First-principles data

| compound | symmetry | system | functional | remark | result | lab value |
|---|---|---|---|---|---|---|
| SmZn3P3 | P6_3/mmc, hexagonal | - | a search for surface states (r2SCAN) | 4f levels left out | surface band gap (semilocal DFT) 0.21 eV | - |
| CaAl3 | P6_3/mmc, hexagonal | - | r2SCAN | - | formation energy E_f of the most favorable swap defect between two different elements 2.01 eV | - |
| Li4Cu3Ni3Te2O16 | C2, monoclinic | - | r2SCAN | - | incompressibility 121 GPa | - |
| Mn4Fe3Al | R-3m | (10-11) surface, slab: large | RPBE | - | carbon adsorption energy calculated with the RPBE functional 1.06 eV; oxygen adsorption energy calculated with the RPBE functional -1.09 eV; difference in energy of adsorption (C minus O) at the GGA-RPBE level 2.15 eV | - |
| Zn2SiO4 | I-42d, tetragonal | - | HSE06 | - | mean atomic volume 11.4 Å³ per atom | Zn2SiO4 (R-3): volume = 12.42 Å³/atom (diffraction) |
| ReSi | P213 | (100) surface | PBEsol | - | work function φ 4.69 eV | - |
| Cd11Zn4ZrTe16 | I-42m, tetragonal | - | r2SCAN+rVV10 | - | formation enthalpy -0.48 eV per atom | - |
| Sr8RhZr7O24 (02-1) surface | P-1, triclinic | - | r2SCAN | - | surface energy per unit area 1.25 J m⁻² | - |
| BaVN2 | Cmce | - | HSE06 | - | computed band gap Eg 1.19 eV | - |
| MnCo5Al6 | Cmmm, orthorhombic | - | r2SCAN, from the Fermi surface | - | average plasma frequency 3.04 eV | - |
| TbNi4Si | Cmmm, orthorhombic | - | r2SCAN | - | formation enthalpy -0.60 eV per atom | - |
| MgCdZn2S4 | I-4, tetragonal | - | r2SCAN+rVV10 | - | formation enthalpy -1.08 eV per atom | - |